First-principles data

PET-OMat-S (machine-learned potential) gives In2GaAlP2As2 in P1 a volume of 25.0 Å³ per atom.
PBEsol gives rhombohedral GeSb2Te4 (GST-124) in R-3m a volume of 28.8 Å³ per atom.
PET-OMAD-S (machine-learned potential) gives orthorhombic Si4TiV in F222 ((100) biaxial strain, ε = -2%) a volume of 12.7 Å³ per atom.
r2SCAN predicts that simple cubic elemental silicon has a volume of 16.1 Å³ per atom. When Si (Fd-3m) is measured, the volume is 20.02 Å³/atom (diffraction).
r2SCAN predicts that Sr2HfTiO6 in Amm2 (+0.75% biaxial strain in the (001) plane) has a volume of 13.2 Å³ per atom.
CHGNet 0.3.0 (machine-learned potential) predicts that Cu3TeS3Cl in R3m has a volume of 20.5 Å³ per atom. In experiments on it, the volume is 20.34 Å³/atom (293 K, diffraction).
PBEsol gives trigonal AlBi2N3 in P-3m1 (pressurized to 3 GPa) a volume of 13.8 Å³ per atom.
SevenNet-l3i5 (machine-learned potential) predicts that tetragonal CuS2Zn in P-4m2 ((110) biaxial strain, ε = +1%) has a volume of 19.0 Å³ per atom.
PBE+D3(BJ) predicts that ZrSn3S8 in C2/m (+1% uniaxial strain along [010]) has a volume of 22.5 Å³ per atom.
r2SCAN predicts that rhombohedral MgO6Si2Zn in R3 has a volume of 8.9 Å³ per atom.
rigid-ion Morse (force field) gives rhombohedral barium metatitanate (+1.5% axial strain in the [0001] direction) (remark: doubtful) a volume of 12.9 Å³ per atom. Measurements on unstrained BaTiO3 (R3m) find a volume of 12.84 Å³/atom (diffraction).
PBE predicts that TiGe in F-43m has a volume of 25.0 Å³ per atom.
PET-MAD-S 1.6 (machine-learned potential) gives monoclinic As4OsRu in P2/m (+0.75% axial strain in the [001] direction) a volume of 17.2 Å³ per atom.
PBEsol gives Li2MnN2 in P-3m1 (+0.75% uniaxial strain along [1-100]) a volume of 8.2 Å³ per atom.
PBE gives cubic NbO6Pb2Zr in Fm-3m (+1.5% axial strain in the [110] direction) a volume of 14.2 Å³ per atom.
PBEsol gives monoclinic MgO2Zn in C2/m a volume of 9.5 Å³ per atom.
r2SCAN predicts that tetragonal Cu2GeO4 in I-42m has a volume of 11.6 Å³ per atom.
rev-vdW-DF2 gives SnPtSe4 in P21/m a volume of 23.8 Å³ per atom.
MACE-MPA-0 (machine-learned potential) predicts that WP2 in Pa-3 has a volume of 17.8 Å³ per atom. In experiments on WP2 (Cmc21), the volume is 14.64 Å³/atom (diffraction).
PBE gives rhombohedral AgLi in R-3m a volume of 16.6 Å³ per atom. In experiments on AgLi (Pm-3m), the volume is 15.90 Å³/atom (diffraction).
PBEsol predicts that hexagonal Co6Ge5NiZr in P-6m2 has a volume of 12.6 Å³ per atom.
rev-vdW-DF2 predicts that trigonal MoSe2Te2V in P3m1 has a volume of 22.6 Å³ per atom.
PBEsol predicts that hexagonal GePd3Si2Ti3 in P-62m ((0001) biaxial strain, ε = -1.2%) has a volume of 14.7 Å³ per atom.
WC predicts that paraelectric lithium metaniobate in R-3c ((0001) biaxial strain, ε = -3%) has a volume of 10.3 Å³ per atom. In the lab, unstrained LiNbO3 (R-3c) shows a volume of 10.29 Å³/atom (diffraction).
rVV10 predicts that hexagonal C2NbSi in P6_3mc (pressurized to 12 GPa) has a volume of 11.9 Å³ per atom.
SevenNet-l3i5 (machine-learned potential) predicts that orthorhombic PbSSnTe in Pmm2 ((001) biaxial strain, ε = -0.5%) has a volume of 31.6 Å³ per atom.
PET-OMat-S (machine-learned potential) gives hexagonal Ge2Pt6Si in P-6 a volume of 15.6 Å³ per atom.
GFN1-xTB (tight binding) gives wurtzite indium monoarsenide in P6_3mc (pressurized to 0.5 GPa) a volume of 27.9 Å³ per atom. When InAs (F-43m) at ambient pressure is measured, the volume is 27.79 Å³/atom (diffraction).
rSCAN predicts that δ′-NbN in P63/mmc has a volume of 11.0 Å³ per atom. Experimentally, it has a volume of 10.55 Å³/atom (diffraction).
PBE predicts that orthorhombic CrKLaO4 in Cmmm (spin-unpolarized) has a volume of 13.1 Å³ per atom.
CHGNet 0.3.0 (machine-learned potential) gives tetragonal InNaO in P4/mmm ((001) biaxial strain, ε = +0.75%) a volume of 17.9 Å³ per atom.
MACE-MPA-0 (machine-learned potential) predicts that tetragonal Co9TaTiW in P4mm has a volume of 11.9 Å³ per atom.